1. ScInS2 (space group P63/mmc): DFT-HSE06 volume 22.6 Å³/atom
2. ordered Ba0.25Sr0.75SbSe2F (space group P1): r²SCAN+rVV10 volume 25.7 Å³/atom
3. RbNaMgCl4 (space group Pnma): DFT-r2SCAN volume 31.9 Å³/atom
4. LaOS (space group Cmce): DFT-r2SCAN volume 19.6 Å³/atom; vs measured: volume 19.43 Å³/atom (diffraction)
5. Li2SnS3 (space group C2/m): r²SCAN+rVV10 volume 18.0 Å³/atom; vs measured: Li2SnS3 (C2/c): volume 18.06 Å³/atom (296 K, diffraction)
6. Pt2IrTeSe5 (space group P2/m): DFT-r2SCAN volume 23.2 Å³/atom
7. Cu2Ta4O11 (space group C2221): r²SCAN+U volume 12.3 Å³/atom
8. GaTeCl (space group Pnnm): HSE06+D3 volume 27.7 Å³/atom; vs measured: volume 28.80 Å³/atom (diffraction)